Relaxed structures from a DFT study of Re on B's site in BN (F-43m)

They can include metastable forms and reference structures, such as a clean host or a free molecule. Learned potentials proposed many of the starting structures, and made any amorphous part.

A periodic cell (B63N64Re), relaxed in HSE06 with forces of up to 0.12 eV/Å left:
128
Lattice="-7.2194 0 7.2194 0 7.2194 7.2194 -7.2194 7.2194 0" pbc="T T T"
B -3.608 1.809 1.803
B -5.411 3.612 1.803
N -2.703 2.711 2.703
N -4.509 4.517 2.703
N -6.318 6.325 2.707
N -8.114 8.122 2.707
B -3.606 0.002 3.607
B -5.411 1.809 3.606
B -1.802 1.809 3.61
B -7.219 3.614 3.607
B -3.606 3.614 3.608
B -9.026 5.414 3.619
B -5.411 5.418 3.61
B -7.216 7.224 3.609
N -4.509 2.711 4.509
N -6.313 4.517 4.509
N -2.703 4.517 4.509
N -8.119 6.321 4.51
N -4.51 6.32 4.509
N -9.923 8.127 4.509
N -6.313 8.127 4.51
N -8.119 9.93 4.509
B -3.605 1.81 5.412
B -9.027 3.627 5.406
B -5.411 3.616 5.412
B -1.802 3.612 5.412
B -10.812 5.412 5.406
B -7.215 5.419 5.413
B -3.608 5.418 5.412
B -9.02 7.224 5.413
B -5.412 7.222 5.413
B -7.217 9.028 5.413
N -6.319 2.715 6.317
N -8.12 4.519 6.312
N -4.51 4.517 6.311
N -9.921 6.32 6.312
N -6.314 6.322 6.314
N -2.707 6.326 6.317
N -11.726 8.121 6.317
N -8.118 8.125 6.314
N -4.511 8.127 6.312
N -9.922 9.93 6.312
N -6.313 9.928 6.312
N -8.113 11.733 6.317
B -10.826 3.614 7.214
B -7.216 3.616 7.217
B -3.607 3.614 7.219
B -9.02 5.42 7.218
B -5.412 5.419 7.216
B -10.825 7.224 7.217
B -7.216 7.224 7.217
B -3.608 7.224 7.217
B -9.021 9.028 7.216
B -5.412 9.027 7.218
B -12.584 9.076 7.246
B -7.216 10.832 7.217
B -9.068 12.591 7.246
N -8.115 2.714 8.113
N -9.922 4.517 8.118
N -6.313 4.519 8.118
N -11.726 6.324 8.113
N -8.118 6.322 8.117
N -4.511 6.321 8.118
N -9.922 8.127 8.118
N -6.314 8.126 8.118
N -2.707 8.123 8.114
N -8.119 9.929 8.118
N -4.51 9.93 8.118
N -11.696 9.963 8.122
N -9.955 11.704 8.122
N -6.317 11.733 8.113
N -13.36 8.3 8.295
N -8.291 13.368 8.294
B -9.021 3.615 9.022
B -5.406 3.626 9.027
B -10.824 5.419 9.022
B -7.217 5.42 9.021
B -3.618 5.414 9.027
B -9.021 7.223 9.021
B -5.411 7.225 9.021
B -10.814 9.034 9.027
B -7.215 9.028 9.022
B -9.026 10.822 9.027
B -12.583 7.253 9.072
B -14.406 9.077 9.073
B -7.246 12.59 9.072
B -9.068 14.414 9.071
N -8.119 4.518 9.921
N -9.922 6.32 9.921
N -6.312 6.32 9.92
N -8.12 8.127 9.921
N -4.51 8.127 9.922
N -9.923 9.931 9.922
N -6.313 9.93 9.922
N -11.727 11.735 9.922
N -11.696 8.13 9.954
N -13.529 9.963 9.955
N -8.122 11.704 9.954
N -9.955 13.536 9.954
B -7.214 3.613 10.826
B -9.021 5.419 10.825
B -5.405 5.412 10.813
B -10.826 7.226 10.826
B -7.216 7.224 10.825
B -12.625 9.033 10.839
B -9.027 9.034 10.813
B -10.826 10.833 10.826
N -8.114 6.325 11.725
N -9.956 8.131 11.694
N -6.318 8.122 11.725
N -11.728 9.931 11.726
N -8.124 9.963 11.694
N -13.528 11.702 11.694
N -9.923 11.735 11.726
N -11.695 13.535 11.694
B -9.073 7.255 12.582
B -10.839 9.034 12.626
B -7.249 9.081 12.582
B -12.625 10.819 12.626
B -14.403 12.585 12.581
B -12.578 14.411 12.581
N -8.298 8.306 13.355
N -13.352 13.358 13.353
N -9.957 9.964 13.528
N -11.695 11.702 13.528
Re -7.215 7.225 14.426
B -9.074 9.081 14.404
B -12.577 12.584 14.404

A periodic cell (B63N64Re, charge -1, net moment 1 μB), relaxed in HSE06 with forces of up to 0.27 eV/Å left:
128
Lattice="-7.2194 0 7.2194 0 7.2194 7.2194 -7.2194 7.2194 0" pbc="T T T"
B -3.609 1.802 1.806
N -2.702 2.705 2.708
N -4.508 4.51 2.709
N -6.315 6.317 2.715
N -8.112 8.115 2.715
B -5.412 1.802 3.615
B -3.605 3.607 3.613
B -9.025 5.413 3.613
B -5.414 5.417 3.612
B -1.8 5.415 3.616
B -7.214 7.217 3.61
B -9.016 9.018 3.612
N -4.509 2.705 4.516
N -6.314 4.514 4.512
N -2.702 4.511 4.516
N -8.119 6.316 4.513
N -4.511 6.317 4.512
N -9.921 8.12 4.513
N -6.312 8.122 4.513
N -8.118 9.924 4.512
B -9.036 3.63 5.405
B -5.413 3.611 5.419
B -10.819 5.409 5.411
B -7.217 5.415 5.414
B -3.607 5.416 5.418
B -9.021 7.217 5.415
B -5.412 7.22 5.414
B -10.823 9.019 5.42
B -7.215 9.024 5.414
B -9.016 10.825 5.42
N -6.322 2.714 6.318
N -8.121 4.516 6.314
N -4.511 4.514 6.316
N -9.92 6.315 6.316
N -6.315 6.318 6.316
N -2.709 6.326 6.318
N -11.716 8.112 6.322
N -8.117 8.12 6.317
N -4.512 8.125 6.313
N -9.921 9.924 6.317
N -6.311 9.923 6.315
N -8.109 11.717 6.322
B -7.219 3.61 7.222
B -9.023 5.414 7.221
B -5.412 5.415 7.221
B -10.824 7.215 7.225
B -7.216 7.219 7.221
B -3.606 7.223 7.222
B -9.021 9.023 7.222
B -5.41 9.025 7.221
B -10.826 10.828 7.225
B -7.212 10.826 7.225
B -12.6 9.039 7.255
B -9.037 12.6 7.256
N -8.12 2.718 8.117
N -9.923 4.514 8.123
N -6.315 4.516 8.121
N -11.717 6.315 8.121
N -8.118 6.318 8.121
N -4.512 6.318 8.121
N -9.919 8.121 8.123
N -6.314 8.121 8.121
N -2.713 8.123 8.117
N -8.119 9.922 8.123
N -4.511 9.925 8.123
N -11.702 9.955 8.121
N -9.953 11.704 8.121
N -6.312 11.718 8.122
N -13.373 8.259 8.283
N -8.255 13.369 8.285
B -9.019 3.612 9.025
B -10.824 5.416 9.025
B -7.217 5.415 9.027
B -12.606 7.238 9.05
B -9.022 7.218 9.027
B -5.412 7.221 9.027
B -10.822 9.029 9.025
B -7.216 9.024 9.027
B -12.628 10.836 9.027
B -9.025 10.825 9.026
B -5.413 10.825 9.025
B -10.832 12.631 9.027
B -14.405 9.039 9.052
B -7.235 12.607 9.05
B -9.033 14.406 9.052
N -8.12 4.515 9.928
N -9.922 6.316 9.927
N -6.315 6.318 9.926
N -11.706 8.125 9.947
N -8.12 8.123 9.924
N -4.512 8.122 9.927
N -9.928 9.931 9.918
N -6.313 9.924 9.927
N -13.532 9.953 9.948
N -11.729 11.733 9.922
N -8.121 11.708 9.948
N -9.949 13.535 9.949
B -10.839 7.226 10.818
B -7.217 7.22 10.838
B -12.629 9.028 10.832
B -9.034 9.038 10.807
B -14.43 10.825 10.826
B -10.829 10.832 10.825
B -7.223 10.841 10.818
B -12.625 12.629 10.82
B -10.822 14.432 10.827
N -8.116 6.325 11.736
N -9.976 8.132 11.677
N -6.32 8.119 11.735
N -11.733 9.93 11.724
N -8.128 9.979 11.676
N -13.529 11.699 11.695
N -9.927 11.736 11.724
N -11.697 13.532 11.697
B -9.099 7.259 12.568
B -10.847 9.04 12.625
B -7.252 9.102 12.569
B -12.625 10.822 12.63
B -14.389 12.583 12.616
B -12.584 14.393 12.618
N -8.383 8.391 13.286
N -13.34 13.339 13.384
N -9.977 9.98 13.532
N -11.698 11.701 13.534
Re -7.31 7.304 14.289
B -9.083 9.088 14.417
B -10.835 10.838 14.433
B -12.596 12.597 14.422

A periodic cell (B63N64Re, charge +4), relaxed in HSE06 with forces of up to 0.22 eV/Å left:
128
Lattice="-7.2194 0 7.2194 0 7.2194 7.2194 -7.2194 7.2194 0" pbc="T T T"
B -3.613 3.607 0.022
Re -7.22 7.213 0.043
B -1.91 1.903 0.073
B -5.316 5.31 0.071
B -3.637 1.819 1.823
B -5.401 3.584 1.823
B -1.826 3.629 1.823
B -3.591 5.395 1.822
B -1.906 0.045 1.896
B -0.053 1.899 1.897
B -7.173 5.313 1.898
B -5.321 7.168 1.896
N -2.715 2.708 2.707
N -4.512 4.505 2.707
N -6.316 6.31 2.708
N -8.13 8.123 2.708
B -3.614 0.012 3.608
B -5.4 1.82 3.584
B -1.825 1.818 3.628
B -7.207 3.606 3.608
B -3.613 3.606 3.61
B -0.02 3.607 3.608
B -9.028 5.412 3.627
B -5.402 5.395 3.628
B -1.827 5.393 3.584
B -7.224 7.216 3.633
B -3.613 7.201 3.608
B -5.419 9.021 3.627
N -4.512 2.708 4.503
N -6.317 4.51 4.507
N -2.715 4.505 4.503
N -8.125 6.315 4.508
N -4.517 6.31 4.507
N -9.929 8.122 4.507
N -6.322 8.118 4.508
N -8.129 9.923 4.507
B -5.325 0.058 5.315
B -7.158 1.895 5.314
B -0.066 5.318 5.314
B -1.902 7.153 5.316
B -3.592 1.818 5.396
B -9.024 3.625 5.413
B -5.401 3.628 5.396
B -1.826 3.585 5.396
B -10.814 5.415 5.412
B -7.219 5.418 5.417
B -3.636 5.394 5.396
B -9.022 7.22 5.416
B -5.425 7.212 5.417
B -7.228 9.015 5.417
B -3.632 9.017 5.412
B -5.422 10.807 5.412
N -6.312 2.716 6.303
N -8.125 4.511 6.313
N -4.517 4.509 6.308
N -9.929 6.315 6.313
N -6.321 6.314 6.312
N -2.724 6.305 6.302
N -11.723 8.127 6.303
N -8.126 8.118 6.312
N -4.518 8.117 6.313
N -9.93 9.923 6.308
N -6.322 9.922 6.313
N -8.134 11.717 6.303
B -5.325 1.895 7.167
B -7.221 3.635 7.214
B -3.614 3.606 7.203
B -1.903 5.319 7.167
B -9.022 5.418 7.219
B -5.424 5.416 7.212
B -10.805 7.218 7.213
B -7.224 7.216 7.216
B -3.642 7.214 7.214
B -9.023 9.016 7.212
B -5.425 9.015 7.22
B -7.225 10.798 7.213
N -8.132 2.715 8.126
N -9.93 4.51 8.122
N -6.321 4.51 8.116
N -11.724 6.308 8.126
N -8.126 6.314 8.116
N -4.518 6.314 8.116
N -9.93 8.118 8.116
N -6.321 8.119 8.116
N -2.723 8.126 8.126
N -11.715 9.944 8.116
N -8.125 9.922 8.116
N -4.516 9.924 8.122
N -9.952 11.707 8.116
N -6.314 11.719 8.125
N -13.398 8.261 8.225
N -8.273 13.395 8.226
B -5.417 3.626 9.02
B -7.226 5.417 9.014
B -3.634 5.41 9.021
B -9.023 7.213 9.014
B -5.424 7.219 9.015
B -10.813 9.023 9.02
B -7.22 9.015 9.015
B -9.03 10.805 9.02
N -8.129 4.509 9.921
N -9.931 6.31 9.921
N -6.322 6.314 9.919
N -11.717 8.119 9.94
N -8.125 8.117 9.919
N -4.516 8.122 9.922
N -13.54 9.942 9.94
N -9.929 9.921 9.922
N -6.317 9.924 9.922
N -11.737 11.73 9.922
N -8.126 11.71 9.939
N -9.949 13.533 9.94
B -5.42 5.413 10.807
B -7.223 7.216 10.796
B -9.026 9.019 10.808
B -10.833 10.826 10.827
N -8.136 6.303 11.711
N -9.943 8.116 11.714
N -6.31 8.129 11.711
N -11.736 9.923 11.73
N -8.124 9.935 11.715
N -13.542 11.716 11.713
N -9.93 11.728 11.73
N -11.722 13.535 11.713
N -8.211 8.198 13.413
N -13.452 13.45 13.405
N -9.939 9.932 13.532
N -11.726 11.719 13.532

A periodic cell (B63N64Re, charge -2), relaxed in HSE06:
128
Lattice="-7.2194 0 7.2194 0 7.2194 7.2194 -7.2194 7.2194 0" pbc="T T T"
B -5.348 5.354 0.036
B -3.611 1.808 1.81
B -5.42 3.608 1.815
B -7.246 5.437 1.818
B -9.044 7.211 1.832
N -2.71 2.716 2.716
N -4.514 4.52 2.716
N -6.323 6.329 2.729
N -8.126 8.132 2.725
B -5.42 1.814 3.611
B -7.229 3.617 3.617
B -3.614 3.62 3.621
B -9.026 5.415 3.615
B -5.422 5.428 3.618
B -10.811 7.221 3.6
B -7.222 7.228 3.615
B -9.022 9.028 3.618
N -4.514 2.717 4.52
N -6.319 4.521 4.52
N -2.711 4.52 4.52
N -8.124 6.322 4.52
N -4.515 6.325 4.52
N -9.922 8.13 4.516
N -6.317 8.13 4.52
N -8.125 9.928 4.516
B -5.335 0.031 5.345
B -0.028 5.344 5.348
B -7.251 1.821 5.439
B -9.027 3.614 5.417
B -5.421 3.617 5.429
B -10.816 5.407 5.413
B -7.222 5.419 5.421
B -3.611 5.427 5.429
B -9.026 7.225 5.42
B -5.413 7.228 5.42
B -10.822 9.034 5.428
B -7.219 9.032 5.42
B -9.027 10.828 5.428
N -6.324 2.731 6.329
N -8.125 4.521 6.322
N -4.514 4.521 6.324
N -9.923 6.321 6.32
N -6.318 6.324 6.324
N -2.724 6.329 6.328
N -11.706 8.138 6.32
N -8.122 8.127 6.324
N -4.515 8.13 6.322
N -9.926 9.931 6.323
N -6.315 9.928 6.32
N -8.133 11.711 6.32
B -10.81 3.597 7.221
B -7.223 3.614 7.23
B -9.027 5.419 7.227
B -5.413 5.419 7.23
B -10.829 7.226 7.231
B -7.22 7.226 7.228
B -3.608 7.228 7.23
B -9.027 9.033 7.229
B -5.412 9.032 7.227
B -10.829 10.835 7.236
B -7.221 10.834 7.23
B -12.651 9.038 7.254
B -9.03 12.656 7.253
N -8.126 2.726 8.132
N -9.922 4.517 8.131
N -6.317 4.521 8.13
N -11.703 6.318 8.138
N -8.122 6.324 8.127
N -4.515 6.323 8.13
N -9.924 8.13 8.13
N -6.318 8.128 8.127
N -2.72 8.132 8.132
N -8.124 9.93 8.13
N -4.51 9.927 8.131
N -11.71 9.953 8.127
N -9.948 11.716 8.127
N -6.312 11.707 8.138
N -13.444 8.283 8.282
N -8.274 13.449 8.281
B -9.022 3.617 9.029
B -10.821 5.426 9.035
B -7.22 5.418 9.033
B -9.027 7.227 9.035
B -5.412 7.225 9.033
B -12.651 7.252 9.037
B -10.831 9.034 9.035
B -7.221 9.033 9.035
B -12.629 10.833 9.033
B -9.028 10.837 9.035
B -10.827 12.634 9.033
B -14.425 9.051 9.052
N -8.125 4.517 9.928
N -9.927 6.323 9.933
N -6.315 6.32 9.928
N -8.124 8.13 9.93
N -4.511 8.131 9.928
N -9.926 9.932 9.932
N -6.317 9.933 9.933
N -11.728 11.734 9.927
N -9.945 13.542 9.95
N -11.711 8.129 9.953
N -13.537 9.951 9.95
N -8.123 11.717 9.953
B -9.028 5.426 10.83
B -10.83 7.236 10.836
B -7.222 7.227 10.836
B -12.629 9.032 10.834
B -9.029 9.034 10.838
B -14.435 10.817 10.819
B -10.826 10.832 10.834
B -12.624 12.628 10.824
N -8.133 6.32 11.71
N -9.949 8.129 11.715
N -6.313 8.137 11.71
N -11.729 9.927 11.733
N -8.123 9.954 11.715
N -13.544 11.677 11.676
N -9.921 11.734 11.733
N -11.671 13.548 11.677
B -10.827 9.033 12.636
B -12.622 10.823 12.632
B -9.034 7.256 12.658
N -13.2 13.203 13.21
N -8.282 8.289 13.446
N -9.946 9.952 13.543
N -11.669 11.675 13.551
Re -14.209 14.218 14.21
B -9.047 9.053 14.431

A periodic cell (B63N64Re, charge -4), relaxed in HSE06 with forces of up to 0.48 eV/Å left:
128
Lattice="-7.2194 0 7.2194 0 7.2194 7.2194 -7.2194 7.2194 0" pbc="T T T"
N -2.703 2.711 2.7
N -4.511 4.519 2.701
N -6.32 6.327 2.71
N -8.114 8.12 2.711
B -3.609 3.613 3.606
B -5.428 5.422 3.606
B -7.22 7.221 3.603
B -9.018 9.012 3.606
N -4.507 2.714 4.507
N -6.319 4.516 4.507
N -2.702 4.52 4.508
N -8.121 6.319 4.507
N -4.514 6.321 4.506
N -9.923 8.121 4.506
N -6.313 8.128 4.508
N -8.12 9.927 4.505
B -5.424 3.613 5.414
B -7.223 5.41 5.404
B -3.609 5.426 5.415
B -9.03 7.218 5.404
B -5.412 7.226 5.406
B -10.825 9.016 5.414
B -7.215 9.029 5.405
B -9.015 10.832 5.415
B -5.683 0.204 5.7
B -7.003 1.52 5.713
N -8.118 4.519 6.304
N -4.507 4.523 6.309
N -9.921 6.322 6.304
N -6.315 6.324 6.311
N -2.723 6.326 6.311
N -8.117 8.126 6.311
N -4.515 8.129 6.308
N -11.686 8.169 6.348
N -9.917 9.934 6.309
N -6.311 9.926 6.307
N -8.116 11.715 6.309
N -6.271 2.749 6.351
B -7.215 3.614 7.21
B -9.025 5.416 7.203
B -5.409 5.418 7.22
B -10.825 7.227 7.21
B -7.216 7.224 7.217
B -3.609 7.229 7.221
B -9.023 9.032 7.22
B -5.41 9.031 7.217
B -10.823 10.838 7.226
B -7.211 10.832 7.22
B -12.57 9.09 7.285
B -9.048 12.61 7.256
N -8.12 2.733 8.111
N -9.921 4.521 8.115
N -6.312 4.524 8.121
N -11.711 6.322 8.111
N -8.117 6.324 8.115
N -4.514 6.321 8.117
N -9.915 8.129 8.121
N -6.315 8.126 8.113
N -2.73 8.126 8.116
N -8.12 9.927 8.117
N -4.512 9.928 8.118
N -11.68 9.978 8.139
N -9.957 11.704 8.11
N -6.314 11.708 8.117
N -13.346 8.328 8.298
N -8.313 13.34 8.286
B -9.014 3.622 9.012
B -10.82 5.428 9.012
B -7.208 5.423 9.026
B -12.631 7.248 9.016
B -9.017 7.233 9.026
B -5.409 7.224 9.03
B -14.42 9.031 9.014
B -10.817 9.042 9.03
B -7.216 9.031 9.03
B -3.614 9.012 9.017
B -12.618 10.842 9.031
B -9.027 10.835 9.028
B -5.428 10.825 9.018
B -10.825 12.634 9.027
B -7.251 12.631 9.013
B -9.021 14.411 9.008
N -8.117 4.525 9.923
N -9.917 6.325 9.924
N -6.31 6.322 9.919
N -11.701 8.127 9.949
N -8.118 8.131 9.919
N -4.509 8.124 9.917
N -9.933 9.932 9.906
N -6.316 9.931 9.918
N -13.534 9.961 9.95
N -11.727 11.727 9.905
N -8.115 11.717 9.936
N -9.94 13.546 9.932
B -9.012 5.431 10.836
B -10.831 7.241 10.821
B -7.199 7.242 10.841
B -12.625 9.037 10.824
B -5.42 9.02 10.824
B -9.01 9.072 10.835
B -14.42 10.828 10.818
B -10.819 10.841 10.818
B -7.264 10.816 10.84
B -12.587 12.648 10.833
B -9.031 12.629 10.816
B -10.841 14.396 10.837
N -8.196 10.014 11.639
N -11.642 13.464 11.637
N -8.11 6.332 11.739
N -9.968 8.134 11.683
N -6.298 8.139 11.668
N -11.73 9.93 11.719
N -13.527 11.688 11.676
N -9.923 11.736 11.718
B -9.084 7.281 12.6
B -10.829 9.046 12.623
B -12.614 10.832 12.622
B -9.02 10.82 12.584
B -14.386 12.566 12.591
B -10.837 12.639 12.584
N -13.309 13.242 13.33
N -8.395 8.347 13.353
N -9.972 9.976 13.53
N -11.68 11.686 13.529
Re -7.16 7.24 14.31
B -9.057 9.051 14.417
B -10.823 10.834 14.412
B -12.61 12.596 14.417

A periodic cell (B63N64Re, charge -3, net moment 1 μB), relaxed in HSE06 with forces of up to 0.28 eV/Å left:
128
Lattice="-7.2194 0 7.2194 0 7.2194 7.2194 -7.2194 7.2194 0" pbc="T T T"
N -2.703 2.711 2.7
N -4.51 4.518 2.7
N -6.319 6.326 2.707
N -8.114 8.121 2.707
B -3.608 3.612 3.606
B -5.425 5.418 3.605
B -7.22 7.22 3.601
B -9.022 9.014 3.605
N -4.506 2.714 4.506
N -6.318 4.517 4.506
N -2.701 4.52 4.508
N -8.121 6.319 4.505
N -4.513 6.32 4.505
N -9.923 8.122 4.506
N -6.313 8.127 4.506
N -8.12 9.927 4.505
B -5.421 3.615 5.413
B -7.221 5.41 5.405
B -3.608 5.424 5.416
B -9.03 7.219 5.405
B -5.412 7.224 5.408
B -10.824 9.019 5.413
B -7.216 9.028 5.408
B -9.017 10.831 5.416
B -5.681 0.211 5.692
B -7.006 1.538 5.694
N -6.269 2.75 6.35
N -8.118 4.518 6.304
N -4.506 4.523 6.309
N -9.922 6.322 6.304
N -6.315 6.323 6.31
N -2.72 6.325 6.313
N -8.117 8.125 6.31
N -4.515 8.127 6.308
N -11.69 8.171 6.349
N -9.917 9.934 6.309
N -6.312 9.925 6.308
N -8.115 11.719 6.312
B -7.211 3.614 7.208
B -9.024 5.416 7.202
B -5.409 5.419 7.218
B -10.827 7.229 7.207
B -7.216 7.224 7.216
B -3.609 7.226 7.22
B -9.021 9.03 7.218
B -5.411 9.029 7.217
B -10.822 10.837 7.223
B -7.214 10.831 7.219
B -12.569 9.091 7.28
B -9.05 12.608 7.256
N -8.118 2.723 8.111
N -9.922 4.519 8.115
N -6.312 4.524 8.12
N -11.719 6.322 8.11
N -8.117 6.322 8.115
N -4.513 6.321 8.116
N -9.916 8.128 8.12
N -6.315 8.125 8.113
N -2.724 8.125 8.116
N -8.119 9.927 8.116
N -4.512 9.928 8.118
N -11.681 9.978 8.139
N -9.954 11.705 8.109
N -6.314 11.715 8.116
N -13.352 8.311 8.296
N -8.303 13.352 8.291
B -9.016 3.617 9.014
B -10.823 5.424 9.014
B -7.208 5.424 9.026
B -9.016 7.232 9.026
B -5.409 7.224 9.029
B -12.611 7.253 9.043
B -14.407 9.049 9.043
B -10.813 9.043 9.028
B -7.216 9.03 9.029
B -3.613 9.015 9.02
B -12.616 10.846 9.028
B -9.026 10.832 9.027
B -5.425 10.826 9.02
B -10.827 12.633 9.027
B -7.257 12.618 9.032
B -9.038 14.403 9.03
N -8.118 4.522 9.923
N -9.919 6.323 9.923
N -6.31 6.322 9.919
N -11.7 8.127 9.948
N -8.118 8.13 9.919
N -4.508 8.125 9.916
N -9.933 9.932 9.905
N -6.315 9.932 9.916
N -13.532 9.959 9.948
N -11.727 11.727 9.905
N -8.116 11.715 9.935
N -9.943 13.544 9.934
B -9.012 5.429 10.834
B -10.83 7.236 10.82
B -7.198 7.242 10.837
B -12.624 9.035 10.827
B -5.417 9.022 10.82
B -9.009 9.072 10.831
B -14.423 10.829 10.819
B -10.819 10.84 10.816
B -7.26 10.814 10.839
B -12.588 12.65 10.831
B -9.032 12.627 10.818
B -10.844 14.4 10.838
N -8.192 10.014 11.64
N -11.645 13.467 11.64
N -8.107 6.333 11.74
N -9.969 8.133 11.682
N -6.297 8.142 11.666
N -11.73 9.93 11.718
N -13.526 11.688 11.681
N -9.923 11.736 11.719
B -9.092 7.277 12.592
B -10.833 9.043 12.621
B -12.617 10.826 12.621
B -9.016 10.824 12.583
B -14.383 12.564 12.591
B -10.835 12.643 12.583
N -8.391 8.341 13.348
N -13.318 13.262 13.343
N -9.971 9.973 13.528
N -11.685 11.687 13.528
Re -7.178 7.258 14.317
B -9.079 9.068 14.404
B -10.826 10.833 14.417
B -12.591 12.577 14.403

A periodic cell (B63N64Re, charge +3, net moment 1 μB), relaxed in HSE06 with forces of up to 0.15 eV/Å left:
128
Lattice="-7.2194 0 7.2194 0 7.2194 7.2194 -7.2194 7.2194 0" pbc="T T T"
B -1.888 1.878 0.046
B -3.614 3.606 0.015
B -5.339 5.335 0.046
Re -7.223 7.216 0.034
B -3.629 1.814 1.817
B -5.406 3.593 1.817
B -1.821 3.62 1.817
B -3.598 5.399 1.816
B -1.892 0.017 1.889
B -0.025 1.881 1.89
B -7.202 5.332 1.89
B -5.335 7.196 1.889
N -2.713 2.706 2.705
N -4.514 4.507 2.705
N -6.318 6.311 2.715
N -8.128 8.121 2.715
B -3.615 0.007 3.608
B -1.821 1.814 3.625
B -7.213 3.606 3.608
B -3.613 3.606 3.609
B -0.015 3.607 3.608
B -9.031 5.41 3.631
B -5.406 5.399 3.625
B -1.823 5.397 3.586
B -7.223 7.216 3.634
B -3.612 7.206 3.608
B -5.415 9.023 3.631
N -4.513 2.707 4.504
N -6.318 4.508 4.51
N -2.714 4.506 4.504
N -8.126 6.314 4.513
N -4.516 6.31 4.51
N -9.93 8.122 4.51
N -6.321 8.119 4.513
N -8.129 9.924 4.51
B -5.343 0.032 5.322
B -7.189 1.877 5.322
B -0.038 5.336 5.322
B -1.885 7.182 5.322
B -3.599 1.815 5.401
B -9.024 3.622 5.41
B -5.405 3.62 5.4
B -1.822 3.593 5.4
B -10.817 5.416 5.41
B -7.219 5.415 5.418
B -3.628 5.398 5.401
B -9.024 7.221 5.417
B -5.422 7.212 5.417
B -7.227 9.018 5.418
B -3.63 9.016 5.41
B -5.423 10.811 5.41
N -6.319 2.706 6.309
N -8.124 4.508 6.314
N -4.516 4.508 6.31
N -9.929 6.315 6.313
N -6.321 6.313 6.313
N -2.717 6.31 6.308
N -11.729 8.122 6.308
N -8.126 8.119 6.313
N -4.517 8.118 6.313
N -9.93 9.924 6.31
N -6.322 9.924 6.314
N -8.127 11.726 6.309
B -5.34 1.877 7.189
B -7.221 3.624 7.214
B -3.614 3.607 7.207
B -1.887 5.336 7.189
B -9.023 5.415 7.218
B -5.422 5.414 7.213
B -10.812 7.218 7.214
B -7.223 7.216 7.216
B -3.634 7.214 7.214
B -9.024 9.018 7.213
B -5.423 9.017 7.218
B -7.225 10.808 7.214
N -8.124 2.704 8.12
N -9.93 4.507 8.119
N -6.321 4.508 8.116
N -11.73 6.313 8.121
N -8.126 6.313 8.115
N -4.517 6.314 8.116
N -9.93 8.119 8.116
N -6.321 8.119 8.115
N -2.716 8.119 8.121
N -11.716 9.942 8.121
N -8.125 9.924 8.116
N -4.516 9.925 8.119
N -9.95 11.709 8.121
N -6.322 11.728 8.12
N -13.391 8.252 8.277
N -8.275 13.399 8.277
B -5.417 3.624 9.024
B -7.226 5.414 9.014
B -3.633 5.411 9.025
B -9.025 7.213 9.014
B -5.422 7.22 9.014
B -10.814 9.022 9.025
B -7.22 9.018 9.014
B -9.029 10.808 9.024
N -8.129 4.506 9.917
N -9.932 6.31 9.918
N -6.321 6.314 9.915
N -8.126 8.119 9.915
N -4.515 8.122 9.918
N -13.537 9.946 9.948
N -9.93 9.923 9.922
N -6.318 9.926 9.918
N -11.736 11.728 9.922
N -8.129 11.706 9.948
N -11.709 8.121 9.95
N -9.956 13.531 9.95
B -5.418 5.411 10.806
B -7.223 7.216 10.795
B -9.029 9.021 10.806
B -5.404 9.036 10.805
B -10.833 10.826 10.828
N -8.134 6.304 11.702
N -9.95 8.118 11.704
N -6.312 8.128 11.702
N -11.734 9.925 11.732
N -8.126 9.941 11.705
N -13.54 11.71 11.705
N -9.932 11.727 11.732
N -11.716 13.533 11.704
N -8.223 8.202 13.356
N -13.443 13.449 13.356
N -9.938 9.93 13.529
N -11.727 11.721 13.529
